{"formula": "rhombohedral Cr₃Mo₃Si₂", "sg": "R-3", "case": "+2% uniaxial strain along [1-100]", "xc": "r2SCAN meta-GGA", "lattice constant a [Å]": 6.752, "lattice constant c [Å]": 16.14, "density [g/cm³]": 7.917, "mean distance to the nearest neighbour [Å]": 2.367, "shortest distance from Mo to its first shell of neighbours [Å]": 2.371, "longest distance from Mo to its first shell of neighbours [Å]": 2.969}
{"formula": "orthorhombic BaLuAgS₃", "sg": "Cmcm", "case": "-1% biaxial strain in the (001) plane", "xc": "r2SCAN meta-GGA", "lattice constant a [Å]": 4.039, "lattice constant b [Å]": 13.55, "lattice constant c [Å]": 10.28, "density [g/cm³]": 6.096, "mean distance to the nearest neighbour [Å]": 2.630, "shortest distance from Ag to its first shell of neighbours [Å]": 2.479}
{"formula": "monoclinic ZrW₂NbC₄", "sg": "C2/m", "case": "+0.8% biaxial strain in the (001) plane", "xc": "r2SCAN meta-GGA", "lattice constant a [Å]": 10.52, "lattice constant b [Å]": 3.174, "lattice constant c [Å]": 5.501, "density [g/cm³]": 11.00, "mean distance to the nearest neighbour [Å]": 2.184, "shortest distance from Nb to its first shell of neighbours [Å]": 2.231}
{"formula": "orthorhombic ordered Ga₀.₂Al₀.₈As₀.₂Sb₀.₈", "sg": "Imm2", "case": "at 4 GPa", "xc": "r2SCAN meta-GGA", "lattice constant a [Å]": 4.217, "lattice constant b [Å]": 21.09, "lattice constant c [Å]": 5.941, "density [g/cm³]": 4.649, "mean distance to the nearest neighbour [Å]": 2.540, "shortest distance from Al to its first shell of neighbours [Å]": 2.424}
{"formula": "trigonal Zr₃NbAl₂C₂", "sg": "P3m1", "case": "-1% biaxial strain in the (0001) plane", "xc": "r2SCAN meta-GGA", "lattice constant a [Å]": 3.225, "lattice constant c [Å]": 14.52, "density [g/cm³]": 5.642, "mean distance to the nearest neighbour [Å]": 2.431, "shortest distance from C to its first shell of neighbours [Å]": 2.210, "longest distance from C to its first shell of neighbours [Å]": 2.286}
{"formula": "monoclinic PdS₂O₅", "sg": "C2/c", "case": "+2.4% biaxial strain in the (010) plane", "xc": "rev-vdW-DF2", "lattice constant a [Å]": 11.87, "lattice constant b [Å]": 6.108, "lattice constant c [Å]": 6.535, "density [g/cm³]": 3.513, "mean distance to the nearest neighbour [Å]": 1.604, "shortest distance from S to its first shell of neighbours [Å]": 1.517}
{"formula": "monoclinic CaRu₂S₅O", "sg": "Cm", "case": "-1% uniaxial strain along [100]", "xc": "r2SCAN meta-GGA", "lattice constant a [Å]": 6.248, "lattice constant b [Å]": 10.68, "lattice constant c [Å]": 4.491, "density [g/cm³]": 4.641, "mean distance to the nearest neighbour [Å]": 2.150, "shortest distance from Ca to its first shell of neighbours [Å]": 2.222}
{"formula": "L12 Fe₃Ga", "case": "+1.5% uniaxial strain along [111]", "xc": "DFT (PBEsol)", "lattice constant a [Å]": 3.609, "density [g/cm³]": 8.381, "mean distance to the nearest neighbour [Å]": 2.537, "shortest distance from Ga to its first shell of neighbours [Å]": 2.537, "longest distance from Ga to its first shell of neighbours [Å]": 2.567, "mean transverse strain [%]": -0.297, "measured": "unstrained Fe3Ga (Pm-3m): a = 3.679 Å (diffraction)"}
{"formula": "trigonal Ag₄Cu₅Al₃", "sg": "P3m1", "xc": "r2SCAN meta-GGA", "lattice constant a [Å]": 4.296, "lattice constant c [Å]": 10.66, "density [g/cm³]": 8.090, "mean distance to the nearest neighbour [Å]": 2.593}
{"formula": "C12H10Cl2HgN2O4", "sg": "P-1", "case": "at 0.5 GPa", "xc": "HSE06+D3", "lattice constant a [Å]": 3.770, "lattice constant b [Å]": 6.405, "lattice constant c [Å]": 14.34, "density [g/cm³]": 2.542, "mean distance to the nearest neighbour [Å]": 1.270, "shortest distance from N to its first shell of neighbours [Å]": 1.325, "measured": "C12H10Cl2HgN2O4 (P-1): a = 3.83, b = 6.563, c = 14.583 Å (single crystal, 298 K, single-crystal X-ray diffraction, on the paper's own axes)"}
{"formula": "monoclinic GeAs", "sg": "C2/m", "xc": "r2SCAN+rVV10", "lattice constant a [Å]": 15.89, "lattice constant b [Å]": 3.791, "lattice constant c [Å]": 9.590, "density [g/cm³]": 5.213, "mean distance to the nearest neighbour [Å]": 2.451, "β of the conventional cell [°]": 102.5, "measured": "density = 5.37 g/cm³ (SiAs type, directly measured density)"}
{"formula": "tetragonal YScAu₂Cd₂", "sg": "P4/mmm", "case": "+3% biaxial strain in the (110) plane", "xc": "r2SCAN meta-GGA", "lattice constant a [Å]": 3.703, "lattice constant c [Å]": 9.549, "density [g/cm³]": 9.557, "mean distance to the nearest neighbour [Å]": 2.981, "shortest distance from Au to its first shell of neighbours [Å]": 2.954, "longest distance from Au to its first shell of neighbours [Å]": 3.703}
{"formula": "BiSbTe₃", "case": "sheet, +4% uniaxial strain along a shortest lattice vector", "xc": "DFT (PBEsol)", "lattice constant a [Å]": 4.451, "lattice constant b [Å]": 7.346, "mean distance to the nearest neighbour [Å]": 3.016, "height between the outermost atoms [Å]": 7.323, "shortest distance from Te to its first shell of neighbours [Å]": 2.922, "longest distance from Te to its first shell of neighbours [Å]": 3.210}
{"formula": "tetragonal TaCo₅Al₄", "sg": "P4/mmm", "case": "at 6 GPa", "xc": "r2SCAN meta-GGA", "lattice constant a [Å]": 2.770, "lattice constant c [Å]": 14.90, "density [g/cm³]": 8.477, "mean distance to the nearest neighbour [Å]": 2.431, "shortest distance from Al to its first shell of neighbours [Å]": 2.404, "longest distance from Al to its first shell of neighbours [Å]": 2.438}
{"formula": "MoReSe₄", "case": "sheet, +1% uniaxial strain along a shortest lattice vector", "xc": "r2SCAN meta-GGA", "lattice constant a [Å]": 3.294, "lattice constant b [Å]": 5.788, "mean distance to the nearest neighbour [Å]": 2.510, "height between the outermost atoms [Å]": 3.479, "shortest distance from Se to its first shell of neighbours [Å]": 2.487, "longest distance from Se to its first shell of neighbours [Å]": 2.593}
{"formula": "orthorhombic Ca₂Ga₂O₅", "sg": "Ima2", "case": "+2% biaxial strain in the (001) plane", "xc": "r2SCAN meta-GGA", "lattice constant a [Å]": 14.91, "lattice constant b [Å]": 5.701, "lattice constant c [Å]": 5.293, "density [g/cm³]": 4.422, "mean distance to the nearest neighbour [Å]": 1.996, "shortest distance from Ca to its first shell of neighbours [Å]": 2.357}